bismuth iron oxide Bi2FeO6 (P4_2/mnm) by r²SCAN+U (remark: has imaginary modes; may be too low, without LO-TO splitting) -> phonon cutoff frequency 593 cm-1
CdCo(AsO4)(OH) (Pnma) by r²SCAN+U -> phonon cutoff frequency 3453 cm-1, highest LO phonon frequency at Γ 3453 cm-1, average phonon frequency 508 cm-1, Debye temperature from the mean phonon frequency 975 K, largest frequency gap in the phonon band structure 2402 cm-1, ZPVE 94.6 meV atom⁻¹
CoGa2O4 (Imma) by r²SCAN+U -> phonon cutoff frequency 714 cm-1, average phonon frequency 372 cm-1, Debye temperature from the mean phonon frequency 713 K, largest frequency gap in the phonon band structure 0 cm-1, ZPVE 69.1 meV atom⁻¹, constant-volume specific heat (Cv, 298 K) 0.502 kJ/(kg K)
lanthanum copper iron oxide La2CuFeO6 (R-3) by r²SCAN+U (remark: may be too low, without LO-TO splitting) -> phonon cutoff frequency 633 cm-1
LuCoGa5 (P4/mmm) by r²SCAN -> phonon cutoff frequency 268 cm-1, average phonon frequency 155 cm-1, Debye temperature from the mean phonon frequency 297 K, largest frequency gap in the phonon band structure 0 cm-1, ZPVE 28.8 meV atom⁻¹, constant-volume specific heat (Cv, 298 K) 0.284 kJ/(kg K); vs measured: Debye temperature = 344 K (calorimetric, T^3 term of heat capacity from earlier work)
cesium platinum oxide Cs2Pt3O8 (C2/m) by r²SCAN (remark: may be too low, without LO-TO splitting) -> phonon cutoff frequency 632 cm-1
ordered Mg0.5Cd0.25Zn0.25O (I-42m) by r²SCAN -> phonon cutoff frequency 631 cm-1, highest LO phonon frequency at Γ 631 cm-1, average phonon frequency 345 cm-1, Debye temperature from the mean phonon frequency 662 K, largest frequency gap in the phonon band structure 26 cm-1, ZPVE 64.1 meV atom⁻¹
NaTbGeO4 (Pnma) by r²SCAN -> phonon cutoff frequency 855 cm-1, highest LO phonon frequency at Γ 855 cm-1, average phonon frequency 343 cm-1, Debye temperature from the mean phonon frequency 658 K, largest frequency gap in the phonon band structure 104 cm-1, ZPVE 63.7 meV atom⁻¹
platinum fluoride PtF4 (Fdd2) by r²SCAN -> phonon cutoff frequency 688 cm-1, highest LO phonon frequency at Γ 688 cm-1, average phonon frequency 318 cm-1, Debye temperature from the mean phonon frequency 610 K, largest frequency gap in the phonon band structure 101 cm-1, ZPVE 59.1 meV atom⁻¹
Mn4GeSe8 (F-43m) by r²SCAN -> phonon cutoff frequency 252 cm-1, average phonon frequency 142 cm-1, Debye temperature from the mean phonon frequency 273 K, largest frequency gap in the phonon band structure 20 cm-1, ZPVE 26.4 meV atom⁻¹, constant-volume specific heat (Cv, 298 K) 0.335 kJ/(kg K)
β-SnWO4 by r²SCAN -> phonon cutoff frequency 975 cm-1, average phonon frequency 334 cm-1, Debye temperature from the mean phonon frequency 641 K, largest frequency gap in the phonon band structure 447 cm-1, ZPVE 62.2 meV atom⁻¹, constant-volume specific heat (Cv, 298 K) 0.318 kJ/(kg K)
strontium yttrium niobium oxide Sr2YNbO6 (P2_1/c) by r²SCAN -> phonon cutoff frequency 780 cm-1, average phonon frequency 300 cm-1, Debye temperature from the mean phonon frequency 575 K, largest frequency gap in the phonon band structure 145 cm-1, ZPVE 55.8 meV atom⁻¹, constant-volume specific heat (Cv, 298 K) 0.451 kJ/(kg K)
vanadium molybdenum oxide VMoO2 (Pc) by r²SCAN+U (remark: may be too low, without LO-TO splitting) -> phonon cutoff frequency 666 cm-1
BiMnSe2I (C2/m) by r²SCAN+rVV10 -> phonon cutoff frequency 215 cm-1, highest LO phonon frequency at Γ 215 cm-1, average phonon frequency 110 cm-1, Debye temperature from the mean phonon frequency 210 K, largest frequency gap in the phonon band structure 0 cm-1, ZPVE 20.4 meV atom⁻¹
strontium magnesium germanide SrMgGe (P4/nmm) by r²SCAN (remark: may be too low, without LO-TO splitting) -> phonon cutoff frequency 286 cm-1
ordered Cs0.5Rb0.5CaBi (P4mm) by r²SCAN+rVV10 -> phonon cutoff frequency 220 cm-1, average phonon frequency 91 cm-1, Debye temperature from the mean phonon frequency 175 K, largest frequency gap in the phonon band structure 43 cm-1, ZPVE 17.0 meV atom⁻¹, constant-volume specific heat (Cv, 298 K) 0.204 kJ/(kg K)